compound; space group; case; experimental value; functional; mean atomic volume [Å3/atom]
rhombohedral Cd3InAlO6; R3m; at 10 GPa; -; PBE; 14
Ga5P2As2Sb; Cm; -4.5% biaxial strain in the (001) plane; -; PBEsol; 21
orthorhombic Ta2AsP; Imm2; -; -; PBE; 17
tetragonal Hf3ZrO8; P-42m; -2% uniaxial strain along [001]; -; PBE; 11
orthorhombic Cu6AlGe; Pmm2; -; -; vdW-DF-cx; 12
rhombohedral Cu2TiWO6; R3; at 6 GPa; -; SevenNet-0+D3(BJ) (machine-learned potential); 10
tetragonal Cs2LiBiCl6; P4/mmm; -; -; LDA; 29
monoclinic Fe3NiP4; Pm; +3% uniaxial strain along [100]; -; PET-OMAD-S (machine-learned potential); 11
CdZnSnO4; Pmma; -1.6% biaxial strain in the (001) plane; -; SevenNet-0 (machine-learned potential); 13
2H-SiGe; -; started as wurtzite; -; PBE; 22
cubic Ta; Im-3m; at 8 GPa; Ta (Im-3m) at ambient pressure: volume 18.06 Å³/atom (diffraction); r²SCAN; 18
monoclinic SiC; C2; -; SiC (R3m): volume 10.36 Å³/atom (diffraction); GFN1-xTB (tight binding); 11